compound  space group  case  experiment  theory  theoretical smallest direct gap [eV]
InAl3Sb4  P3m1  -  -  DSH  1.224
magnesium cadmium oxide (MgCd<sub>4</sub>O<sub>5</sub>)  I4/m  -1% biaxial strain in the (100) plane  -  r2SCAN+rVV10  1.748
tin silicide (SnSi<sub>5</sub>)  I-4m2  on the lattice of GeSi5  -  HISS  0.923
α-CdP<sub>2</sub>  -  +1.2% biaxial strain in the (001) plane  unstrained CdP2 (P43212): band gap = 2.02 eV (single crystal, 293 K)  optB86b-vdW  1.705